We ran r2SCAN on LaTiPd2 in P4/mmm and found that its DOS near EF (about ±0.2 eV) is 0.781 states/eV per atom, its mean magnitude of the group velocity on the Fermi surface is 4.178 10⁵ m/s, its orientationally averaged unscreened plasma frequency is 4.791 eV, its Drude ħω_p (ab-plane component) is 5.330 eV, its bare c-axis plasma frequency ωp,c is 3.471 eV and its direction-averaged resistivity scaling figure of merit (ρ0λ) is 11.44 10⁻¹⁶ Ω m².
We ran GFN1-xTB (tight binding) on In3BN4 in P-43m and found that its average volume per atom is 14 Å³/atom.
We ran rVV10 on TeBr3 in Cm (at p = 1.5 GPa) (remark: without LO-TO splitting) and found that its highest optical phonon frequency at Γ is 212 1/cm.
When ZrCl4 in I-42m is calculated with vdW-DF-cx (remark: without LO-TO splitting), the highest optical phonon frequency at Γ is 411 1/cm.
We ran PBEsol on In3AlAs3Sb in Pm and found that its Debye temperature from elastic wave velocities is 243.6 K.
We ran HISS on Ca2RhCuGa in Imm2 (at p = 2 GPa) and found that its calculated energy gap is 0.0 eV.
We ran HSE06+D3 on Al2PbBr6 in R3 (in the Ga2PbBr6 lattice) and found that its calculated direct band gap is 3.471 eV.
When RbBe2F5 in C2 (+3% shear strain between [010] and [100]) is calculated with PBEsol0, the calculated direct band gap is 10.30 eV.
We ran r2SCAN on Pb2Sn2SeTe3 in R3m and found that its average volume per atom is 32 Å³/atom.
When Li2Ba2ZrS5 in C2/m (+1% isotropic strain within the (001) plane) is calculated with r2SCAN, the calculated energy gap is 1.4 eV.
When Bi2SiO5 in Cmc21 is calculated with HISS, the calculated direct band gap is 4.630 eV.
When Ba2AgCu2 in R-3m is calculated with PET-MAD-S 1.6 (machine-learned potential), the elastic stiffness c44 is 2.32 GPa and the Poisson's ratio (Voigt–Reuss–Hill average) is 0.344.
When MoN2 in P-6m2 (at 10 GPa) is calculated with HSE06, the calculated direct band gap is 1.874 eV.
When ScPt2Al3 in P6/mmm is calculated with LDA, the DOS near EF (about ±0.2 eV) is 0.430 states/eV per atom.
When Co2Sn2Ge in P-3m1 (in the Co2Al2Ge lattice) is calculated with SevenNet-0 (machine-learned potential) (remark: without LO-TO splitting), the highest optical phonon frequency at Γ is 364 1/cm.
When VNi in P4/mmm is calculated with PET-OMat-S (machine-learned potential), the VRH shear modulus G is 86.93 GPa, the Hill Young's modulus EH is 226.8 GPa, the elastic stiffness c11 is 357.9 GPa, the elastic stiffness c12 is 95.64 GPa, the elastic stiffness c13 is 123.5 GPa and the elastic stiffness c33 is 339.7 GPa.
When chalcopyrite MgSiAs2 is calculated with r2SCAN, the calculated energy gap is 1.5 eV. When it is measured, the optical gap is 1.83 eV (at an unstated temperature).
We ran PET-MAD-S 1.6 (machine-learned potential) on Cd6BeS7 in R3m and found that its average volume per atom is 24 Å³/atom.
When BaLaGa2Ge2 in P-3m1 is calculated with PBEsol, the bulk modulus is 57 GPa.
When K2NbBiO6 in Fm-3m is calculated with PBEsol, the Poisson's ratio (Voigt–Reuss–Hill average) is 0.229, the polycrystalline longitudinal elastic wave velocity vl is 6.901 km/s, the polycrystalline shear wave velocity is 4.091 km/s and the Debye temperature from elastic wave velocities is 565.9 K.
When LuGaSe2 in R-3m is calculated with r2SCAN, the min. optical phonon freq. at Γ (imag. as negative) is 23.52 1/cm.
We ran r²SCAN+D3(BJ) on ZnSiN2 in R3m (at p = 20 GPa) and found that its unit cell dimension a is 2.956 Å, its unit cell dimension c is 15.11 Å, its D_calc is 5.294 g/cm^3, its mean nearest-neighbor separation is 1.733 Å, its minimum first-shell distance around N is 1.614 Å and its largest N–ligand distance in the first coordination shell is 1.995 Å.
When ZnZr3Ti2 in P4/mmm is calculated with PET-OMat-S (machine-learned potential), the average volume per atom is 20 Å³/atom.
When NiFeS2 in P-4m2 is calculated with HSE06, the highest spin magnetic moment among all atomic sites is 3.465 Bohr magnetons.
When SiO2 in Cc (+1.6% biaxial strain in the (010) plane) is calculated with PBEsol (remark: without LO-TO splitting), the highest optical phonon frequency at Γ is 1222 1/cm. Experiment gives unstrained SiO2 (P42/mnm) a highest zone-centre phonon of 966.2 cm⁻¹ (Raman).
When orthorhombic YInO3 (at p = 4.5 GPa) is calculated with BLYP, the calculated energy gap is 3.1 eV. In the lab, YInO3 (P63cm) at ambient pressure shows a band gap of 3.8 eV (powder, diffuse reflectance edge).
When COSe in R3m is calculated with r²SCAN+D3(BJ) (remark: without LO-TO splitting), the highest optical phonon frequency at Γ is 2018 1/cm.
When NaAg4Br5 in I4/mmm (+1.6% isotropic strain within the (001) plane) is calculated with vdW-DF-C09, the elastic strain energy is 3.151 meV per atom and the avg. in-plane stress (+ = tension) is 1.305 GPa.
When Rb4AuCl3 in Cmmm is calculated with MACE-MPA-0 (machine-learned potential), the average volume per atom is 39 Å³/atom.
When SnWSe2Te2 in P3m1 is calculated with HISS, the calculated energy gap is 0.0 eV.
We ran PET-MAD-S 1.6 (machine-learned potential) on GaAg3 in Pm-3m and found that its min. optical phonon freq. at Γ (imag. as negative) is 88.63 1/cm.
We ran r²SCAN+D3(BJ) on ilmenite-type MgGeO3 in R-3 (-3% uniaxial strain along [0001], other dimensions held) and found that its calculated direct band gap is 5.116 eV. In experiments on unstrained MgGeO3 (Pbca), the optical gap is 5.68 eV (polycrystal, 295 K, diffuse reflectance).